YNiMnZn (space group R3m, No. 160) / HSE / calculated bandgap 0.00 eV
Sr₄MgTe₅ (space group I4/mmm, No. 139) / HSE / calculated bandgap 2.27 eV
MgCd2Hg2Te5 (space group R3m), +1% biaxial strain in the (0001) plane / B3LYP (remark: doubtful: the k-mesh, or the interpolation on it, may be too coarse) / calculated bandgap 0.94 eV
MgLaSn (space group P4/nmm, No. 129) / HISS+SOC / calculated bandgap 0.00 eV
HfTi₂Au₉ (space group P3̄m1, No. 164) / r2SCAN+D3(BJ) / calculated bandgap 0.00 eV
MgHfNi2 (space group Immm) / HISS / calculated bandgap 0.00 eV
TiSb2O6F2 (space group P-3) / HISS / calculated bandgap 5.48 eV
Mn₂CoAl (space group F4̄3m, No. 216), -1% axial strain in the [001] direction / HSE / calculated bandgap 0.00 eV
RuCuGa₂ (space group P4/mmm, No. 123) / HSEsol+SOC / calculated bandgap 0.00 eV
NbCo (space group Pmma, No. 51) / HSE / calculated bandgap 0.00 eV
AgCd₂InS₄ (space group I4̄2m, No. 121), at 1.5 gigapascals / PBE0 / calculated bandgap 2.47 eV
NaAuBaSe₂ (space group P2/c, No. 13) / HSE / calculated bandgap 2.87 eV
CsPd₂H (space group Fd3̄m, No. 227) / HSE / calculated bandgap 1.74 eV
Na₂MgSiTe₄ (space group I4̄2m, No. 121) / LDA+SOC / calculated bandgap 0.52 eV
ordered MnHgSe₀.₅Te₁.₅ (space group P3m1, No. 156) / HSE (remark: not the ground state; doubtful) / calculated bandgap 0.23 eV
Y4Se3OF4 (space group I4mm) / HSE / calculated bandgap 2.66 eV
TiAgGa (space group Amm2, No. 38) / HSE / calculated bandgap 0.00 eV
beta-lead monoxide (space group Pbcm, No. 57), (100)-plane biaxial strain: -0.5% / HSE12 / calculated bandgap 3.23 eV [experiment: unstrained PbO (massicot, Pbcm): band gap 2.8 eV]
CdBe4SSe4 (space group I-4m2) / HSE / calculated bandgap 3.19 eV
ordered Hg₀.₂₅Zn₀.₇₅S₀.₅Se₀.₅ (space group Cmm2, No. 35) / r2SCAN+D3(BJ) / calculated bandgap 1.28 eV
CrF6 (space group R-3), at 2 GPa / HSE / calculated bandgap 3.34 eV
Li₉BiSb₂ (space group Immm, No. 71) / LDA / calculated bandgap 0.64 eV
ZrIrSb (space group F-43m), -2.4% biaxial strain in the (001) plane / GGA-PBEsol / calculated bandgap 1.29 eV [experiment: unstrained ZrIrSb (F-43m): optical gap 1.9 eV (diffuse reflectance)]
ordered SrSe₀.₂₅Te₀.₅S₀.₂₅ (space group Cmmm, No. 65) / r²SCAN / calculated bandgap 2.33 eV